{"compound": "AlPS4", "space_group": "P222", "method": "PET-OMAD-S+D3(BJ) (machine-learned potential)", "remark": "doubtful: it relaxed to a cell whose proportions differ from the given one's by over 8%", "total-energy difference E − E_I-4 [meV/atom]": 39.32}
{"compound": "tetragonal lithium thiophosphate", "space_group": "I-42m, tetragonal", "method": "PBEsol", "remark": "without LO-TO splitting", "highest-frequency Γ mode without LO–TO splitting [cm-1]": 529}
{"compound": "hexagonal Mn1 Pd5", "space_group": "P-62m, hexagonal", "method": "r²SCAN", "remark": "not the ground state; without LO-TO splitting", "highest-frequency Γ mode without LO–TO splitting [cm-1]": 214}
{"compound": "monoclinic sodium antimonite", "space_group": "C2/c, monoclinic", "method": "TASK", "harmonic mean of the directional hole effective masses [mₑ]": 1.194}
{"compound": "SrSnO3", "space_group": "Cmcm", "method": "HSE06", "formation energy [eV atom⁻¹]": -2.20}
{"compound": "WNiGa", "space_group": "P-62m", "method": "PBEsol", "volume per atom [Å³/atom]": 13.2}
{"compound": "tetragonal As2 Ba1 Cr1 Ni1", "space_group": "I-4m2, tetragonal", "system": "at 16 GPa", "method": "PBEsol", "D(E) averaged from about 0.2 eV below to about 0.2 eV above EF [states/eV per atom]": 0.571, "degree of spin polarisation around EF [%]": 10.78, "largest local spin magnetic moment μ_spin [μB]": 1.621}
{"compound": "hcp Au", "space_group": "P63/mmc", "system": "-1% uniaxial strain along [11-20]", "lab value": "unstrained Au (P63/mmc): volume = 17.77 Å³/atom (diffraction)", "method": "PBEsol", "volume per atom [Å³/atom]": 17.0}
{"compound": "orthorhombic As2 Ba1 Sr1 Zn1", "space_group": "Cmc2₁, orthorhombic", "system": "on the lattice of BaSrZnP2", "method": "r²SCAN", "calculated band gap [eV]": 0.85}
{"compound": "rhombohedral Be3 Hg2 S1 Se4", "space_group": "R3m, rhombohedral", "method": "r2SCAN+SOC", "formation energy [eV atom⁻¹]": -0.58}
{"compound": "KRb3In4Pb2Sn2", "space_group": "I4mm", "method": "HSE06", "remark": "doubtful", "D(E) averaged from about 0.4 eV below to about 0.4 eV above EF [states/eV per atom]": 0.208}
{"compound": "tetragonal ordered AlSb₀.₅As₀.₅", "space_group": "P-4m2, tetragonal", "system": "1 + 1 superlattice", "method": "HSE06", "calculated band gap [eV]": 1.35}